{"formula": "Ga3AlO6", "sg": "R3", "case": "+3% biaxial strain in the (0001) plane", "xc": "GLLB-SC", "calculated Eg (direct) [eV]": 4.543, "lab value": "Al0.5Ga1.5O3 (alloy, monoclinic beta, C2/m): band gap 5.15 eV (film, XPS energy loss onset)"}
{"formula": "ordered CaHf0.5Zr0.5O3", "sg": "Fm-3m", "xc": "DFT-PBE", "enthalpy of formation [eV atom⁻¹]": -3.14}